First-principles data

compound, symmetry, case, expt., functional, result
Cr, Im-3m, -, "a = 2.885 Å (annealed, X-ray diffraction)", r2SCAN, unit-cell parameter a 2.819 Å
HfSSe, P3m1, "substitutional P on the Se site (P_Se), 1 out of 9", -, r²SCAN+D3(BJ), unit-cell parameter a 3.673 Å; c 5.975 Å; average distance from the dopant site to its 3 nearest neighbors 2.533 Å; ΔV/V (per-atom volumes) -1.426 %
Bi3SbTe6, Cm, "substitutional P on the Te site (P_Te) (site 3 of 6), 1 out of 18", -, PBE+D3(BJ), unit-cell parameter a 7.493 Å; unit-cell parameter b 4.307 Å; c 20.24 Å; average distance from the dopant site to its 3 nearest neighbors 2.739 Å; ΔV/V (per-atom volumes) -2.173 %
ε-SnAg3, -, "substitutional Cd on the Ag site (Cd_Ag) (site 2 of 2), 1 out of 24", -, PBE, unit-cell parameter a 4.868 Å; unit-cell parameter b 6.107 Å; c 5.272 Å; average distance from the dopant site to its 12 nearest neighbors 3.052 Å; ΔV/V (per-atom volumes) 0.840 %
zirconium diarsenide (ZrAs2), Pnma, -, "a = 6.802, b = 3.689, c = 9.031 Å (orthorhombic Pnma, Pnma setting, powder X-ray diffraction, on the paper's own axes)", PBEsol, unit-cell parameter a 6.768 Å; unit-cell parameter b 3.667 Å; c 9.020 Å; density 7.152 g/cm³; avg. NN distance r_NN 2.711 Å; average distance from As to its 7 nearest neighbors 2.800 Å
tausonite (STO), -, "substitutional La on the Sr site (La_Sr), 1 out of 8", -, PBEsol, unit-cell parameter a 3.897 Å; average distance from the dopant site to its 12 nearest neighbors 2.707 Å; ΔV/V (per-atom volumes) 0.122 %
ZnPb2O3, P4mm, "substitutional In on the Pb site (In_Pb) (site 3 of 4), 12.5% In doping", -, rev-vdW-DF2, unit-cell parameter a 4.005 Å; c 13.34 Å; average distance from the dopant site to its 4 nearest neighbors 2.230 Å; ΔV/V (per-atom volumes) -0.644 %
GaAl3P4, P-43m, -, -, PBE, unit-cell parameter a 5.506 Å
Ge3H, -, isolated sheet, -, PBEsol, unit-cell parameter a 4.013 Å; vertical height h between the lowest and highest atoms 10.42 Å
Pt4SiGe, Cmmm, -, -, PBE, unit-cell parameter a 5.638 Å; unit-cell parameter b 6.186 Å; c 5.656 Å
otavite (CdCO3), R-3c, -, "a = 4.92, c = 16.296 Å (X-ray powder diffraction), density = 5 g/cm³ (otavite)", r2SCAN, unit-cell parameter a 4.963 Å; c 16.29 Å; density 4.944 g/cm³; avg. NN distance r_NN 1.494 Å; average distance from Cd to its 6 nearest neighbors 2.305 Å
Hf7ZrN8, P-6m2, "C substituting for N (site 4 of 4), 4.17% C", -, PBEsol, unit-cell parameter a 3.130 Å; c 21.56 Å; average distance from the dopant site to its 6 nearest neighbors 2.249 Å; ΔV/V (per-atom volumes) 0.360 %
PdF2-type magnesium fluoride, -, -, -, PBEsol, unit-cell parameter a 4.940 Å
NaGe3P3, Pmc21, "substitutional Ca on the Na site (Ca_Na), 1 out of 4", -, LDA, unit-cell parameter a 3.669 Å; unit-cell parameter b 8.041 Å; c 10.11 Å; average distance from the dopant site to its 6 nearest neighbors 2.930 Å; ΔV/V (per-atom volumes) -0.390 %
Hf3ZrC4, R-3m, -, -, PBE, unit-cell parameter a 3.297 Å; c 32.31 Å
Ba2Ag2PBi, P-6m2, -, -, PBEsol, unit-cell parameter a 4.708 Å; c 8.955 Å; density 7.055 g/cm³; avg. NN distance r_NN 2.955 Å; closest atom–atom distance 2.718 Å
ReSTe, P63mc, -, -, PBE+D3(BJ), unit-cell parameter a 3.228 Å; c 13.08 Å; density 9.731 g/cm³; avg. NN distance r_NN 2.496 Å; mean layer spacing 6.541 Å
CsSbF6, R-3, -, "a = 7.904, c = 8.261 Å (diffraction)", PBE, unit-cell parameter a 8.154 Å; c 8.360 Å; density 3.815 g/cm³; avg. NN distance r_NN 2.082 Å; closest atom–atom distance 1.923 Å
YSi2, P6/mmm, "Ga substituting for Si, 1 in 16", -, PBEsol, unit-cell parameter a 4.088 Å; c 3.883 Å; average distance from the dopant site to its 3 nearest neighbors 2.413 Å; ΔV/V (per-atom volumes) 0.526 %
NbTaLu2O8, P2, -, -, r2SCAN, unit-cell parameter a 5.064 Å; unit-cell parameter b 5.386 Å; c 5.253 Å; density 8.759 g/cm³; avg. NN distance r_NN 1.967 Å; interaxial angle β in the conventional cell 95.88 deg
TiZrSi2, Pmn21, -, -, PBE, unit-cell parameter a 3.728 Å; unit-cell parameter b 6.770 Å; c 5.184 Å; density 4.957 g/cm³; avg. NN distance r_NN 2.545 Å; closest atom–atom distance 2.443 Å
HgZn4Te5, Cm, -, -, PBE, unit-cell parameter a 7.680 Å; unit-cell parameter b 4.434 Å; c 18.33 Å
TiHfN, Cmmm, -, -, r2SCAN, unit-cell parameter a 7.021 Å; unit-cell parameter b 7.499 Å; c 3.142 Å
NiFe2, P-3m1, "substitutional Pt on the Ni site (Pt_Ni), 1 out of 9", -, PBEsol, unit-cell parameter a 3.984 Å; c 2.432 Å; average distance from the dopant site to its 8 nearest neighbors 2.497 Å; ΔV/V (per-atom volumes) 2.002 %
GeSi9C2, P3m1, -, -, PBE, unit-cell parameter a 3.644 Å; c 18.30 Å
FeNi, P4mm, -, "FeNi (tetrataenite, P4/mmm): density = 8.28 g/cm³", PBE, unit-cell parameter a 2.498 Å; c 10.87 Å; density 8.411 g/cm³; avg. NN distance r_NN 2.498 Å; closest atom–atom distance 2.498 Å
CoNi2Si6, P-3m1, -, -, PBE, unit-cell parameter a 3.804 Å; c 9.410 Å
2-manganese tetraphosphide, -, "substitutional Ge on the P site (Ge_P) (site 1 of 4), 1 out of 24", -, PBE, unit-cell parameter a 5.146 Å; unit-cell parameter b 5.853 Å; c 5.884 Å; average distance from the dopant site to its 4 nearest neighbors 2.328 Å; ΔV/V (per-atom volumes) 1.334 %
ZrSiC2, P63mc, -, -, PBE, unit-cell parameter a 3.377 Å; c 10.94 Å
SnGeSb2, I-42d, -, -, PBEsol, unit-cell parameter a 8.127 Å; c 6.183 Å
SrLi2GeS4, I-42m, biaxially strained by +0.8% in the (001) plane, "unstrained SrLi2GeS4 (tetragonal, I-42m): a = 6.542, c = 7.751 Å", LDA, unit-cell parameter a 6.505 Å; c 7.510 Å
TiP, P63/mmc, -, "a = 3.513, c = 11.75 Å (TiAs type, 298 K), density = 4.269 g/cm³ (X-ray)", PBEsol, unit-cell parameter a 3.457 Å; c 11.62 Å; density 4.354 g/cm³; avg. NN distance r_NN 2.440 Å; closest atom–atom distance 2.410 Å